Simulation summary

potassium oxopentachloromolybdate(V) [I4mm]
functional: HSE06
calculated energy band gap: 2.59 eV

C11H15CuCl2N2O2 [P1], P = 1 GPa
functional: r2SCAN+D3(BJ)
unit-cell parameter a: 5.692 Å
c: 9.463 Å
density: 1.892 g/cm3
average nearest-neighbor distance: 1.201 Å
longest H bond length in the first coordination shell: 1.096 Å
ΔV/V0: -5.514 %

C4H3FeO4P [Cc]
functional: SevenNet-l3i5+D3(BJ) (machine-learned potential)
V/N: 13.1 Å3/atom
expt.: volume 14.06 Å³/atom (123 K, diffraction)

Co4CuTa [F-43m]
functional: TM
D(E) averaged from about 0.2 eV below to about 0.2 eV above EF: 1.030 states/eV per atom
spin polarization near the Fermi level: -41.41 %
maximum local spin moment: 0.848 μ_B

Ir2Rh4Al3Ga3 [Pmmm]
functional: HSE03+SOC
calculated energy band gap: 0.00 eV

Ge2Hf3SiTi3 [P-62m]
functional: PBEsol
formation energy: -0.79 eV atom⁻¹

indium monoselenide [C2/m], uniaxial strain ε = +1% along [100]
functional: HSE06+D3
longest Se bond length in the first coordination shell: 2.676 Å
average lateral strain: -1.021 %

MgNiGaO4 [Imma], -0.5% biaxial strain in the (100) plane
functional: BEEF-vdW
net spin moment: 0.14 μ_B/atom

Ba6O8Sn [Fm-3m], ε_biax = +3% in the (001) plane, all other strains zero
functional: HSE06
remark: doubtful: two programs disagree under PBEsol
E_strain: 18.68 meV atom⁻¹

AgAs2Na5S8 [Pm], uniaxial strain ε = +0.75% along [010]
functional: r²SCAN
remark: doubtful
me*: 0.45 m0

ClTeY, sheet
functional: r²SCAN
remark: doubtful
IP: 6.40 eV

Ga2CrTeO8 [Cmmm], -1.2% biaxial strain in the (001) plane
functional: PBEsol
D(E) averaged from about 0.4 eV below to about 0.4 eV above EF: 0.180 states/eV per atom
spin polarization near the Fermi level: 88.15 %
maximum local spin moment: 1.952 μ_B
average in-plane normal stress (+ tensile, − compressive): -4.431 GPa

AlN4W3 [Fmm2]
functional: PBEsol
D(E) averaged from about 0.4 eV below to about 0.4 eV above EF: 0.328 states/eV per atom

Al3Ga2Lu3Ni [P-62m]
functional: PBEsol+DMFT
maximum long-time d-shell magnetic moment in the paramagnetic phase: 0.026 μ_B
max. d-shell μ_inst: 1.005 μ_B
ratio of the quasiparticle effective mass to the band mass: 1.029

C22H24S2 [P-1]
functional: HSE06+D3
remark: doubtful
harmonic mean of the directional hole effective masses: 3.932 m0

C4H24Cl2N8NiO8Se4 [P-1]
functional: HSE06
me*: 1.03 m0

Au6NbZn [P4/mmm]
functional: vdW-DF-C09
remark: doubtful: it includes the strain energy of another functional's geometry
formation energy: -0.01 eV atom⁻¹

NiS4Ti2 [C2/m]
functional: PBEsol
incompressibility: 105 GPa

CaNiSi2 [Cmmm]
functional: HISS
polycrystalline transverse sound velocity: 4.386 km/s
Debye characteristic temperature from elastic data: 567.4 K

AsFO [Cc]
functional: r2SCAN+D3(BJ)
V/N: 16.2 Å3/atom

CeInPt4 [F-43m], +2% (001) biaxial strain
functional: r²SCAN
density: 15.27 g/cm3
average nearest-neighbor distance: 2.822 Å
shortest Ce–neighbor distance in the first coordination shell: 3.119 Å
longest Ce bond length in the first coordination shell: 3.320 Å
out-of-plane strain normal to (001): -2.262 %

O3VZn [C2/c], spin-polarized, FM
functional: r²SCAN
net spin moment: 0.20 μ_B/atom

Mn3GeSn2 [P6/mmm], spins alternating (0001) planes
functional: PBEsol
calculated energy band gap: 0.00 eV

AlCLi [P63/mmc]
functional: r²SCAN
V/N: 12.0 Å3/atom

delta′-dititanium nitride, uniaxial strain ε = +1.2% along [001]
functional: r²SCAN
D(E) averaged from about 0.2 eV below to about 0.2 eV above EF: 0.412 states/eV per atom
E_strain: 1.412 meV atom⁻¹
axial stress under uniaxial loading (tensile positive): 3.318 GPa

O8Pb5Si [P-1]
functional: r2SCAN+rVV10
optical transition energy (median): 5.567 eV

barium monoaluminate [P6322], +2.4% [0001] uniaxial strain, lateral dimensions fixed
functional: AK13
me*: 1.82 m0

WO3 [Pbcn]
functional: HSE06
remark: doubtful
harmonic mean of the directional hole effective masses: 1.858 m0

Al4Co2CuRh [R-3m]
functional: OFR2
remark: doubtful: it includes the strain energy of another functional's geometry
formation energy: -0.58 eV atom⁻¹

C2CsPdRb [P3m1]
functional: PBEsol
unit-cell parameter a: 5.463 Å
c: 5.243 Å
density: 4.275 g/cm3
average nearest-neighbor distance: 2.184 Å

Hf2Se4Te2Zr [Cm]
functional: r2SCAN+D3(BJ)
density: 6.893 g/cm3
average nearest-neighbor distance: 2.707 Å
unit-cell parameter a: 19.90 Å
lattice parameter b: 3.831 Å
c: 6.441 Å
β (conventional cell): 90.24 degrees

Pt2Zn [Fd-3m]
functional: HSE06
lowest zone-center optical phonon frequency (negative if imaginary): -83.22 cm-1